Calculated properties

Calculations on a (130) slab of Hf4ZrN6 (space group Cmcm) with r²SCAN yield a surface energy γ of 1.8 J/m2.
With r²SCAN, we obtain for a (10-12) slab of GdZnAl (space group P63/mmc) a work function of 3.6 eV.
With r²SCAN, we obtain for the (21-30) surface of Hf5CuSb3 (space group P63/mcm) a surface energy γ of 1.4 J/m2.
Calculations on beta-InSe with derived from AMSET without the carriers' screening of phonons (r2SCAN's bands fitted to HSE06's, with spin-orbit coupling), and from the phonons' Boltzmann equation (r2SCAN+rVV10) yield a peak p-type ZT at 300 K with the calculated lattice thermal conductivity of 0.0204.
Calculations on Tm3B5O12 (space group Pmna) with r²SCAN yield a lowest mode Grüneisen parameter among Γ-point phonons above 50 cm⁻¹ of 0.43, a −∂ln ω/∂ln V of the highest-frequency phonon at Γ of 0.73, a pressure derivative of the highest zone-centre vibrational frequency of 4.05 cm⁻¹ per GPa, a maximum zone-center phonon frequency without the nonanalytic correction of 1175 cm⁻¹, a pressure coefficient of the highest-frequency Raman-active mode of 3.83 cm⁻¹ per GPa and a bulk modulus B under hydrostatic conditions of 211 GPa.
With r2SCAN+rVV10, we obtain for kesterite Cu2ZnSiS4 (space group I-4) a modulus of rigidity (G) of 38 GPa and a Young's modulus of elasticity of 101 GPa.
Calculations on PdV2O6 (space group C2/c) with r2SCAN+U yield a modulus of rigidity (G) of 19 GPa and a Young's modulus of elasticity of 51 GPa.
With HSE06, we obtain for Ra2PrInTe5 (space group Cmc21) (carriers: both) a larger of the average electron and hole effective masses in HSE06 of 0.66 m_e.
Calculations on LaBi2O4Cl (space group P4/mmm) with HSE06 yield a theoretical energy gap of 2.2 eV. As measured, LaBi2O4Cl (P21/c) has a band gap of 2.79 eV (powder, optical absorption edge).
With r²SCAN, we obtain for a (021) slab of Pr6N5 (space group C2/m) a work function of 2.6 eV.
Calculations on NiSb2O4 (space group P42/mbc) with r2SCAN+U with independent particles and r2SCAN+U's gap, at 589 nm yield a birefringence Δn at 589 nm for a photon energy below the direct gap of 0.071 and a n at 589 nm (for ħω < direct Eg) of 2.36.
With Boltzmann equation in r2SCAN+rVV10, we obtain for Ge2Te3 (space group R-3) (temperature: 300) (remark: relaxed again to a volume 8% larger than its try's) a mean κ_lat at T = 300 K obtained by solving the phonon Boltzmann equation with r2SCAN force constants of 0.52 W/mK, a mode-averaged phonon linewidth normalized by frequency at 300 K in r2SCAN with van der Waals corrections of 3.6 % and a wave-like tunneling fraction of the lattice thermal conductivity at 300 K from the Boltzmann transport equation with r2SCAN of 19.44 %.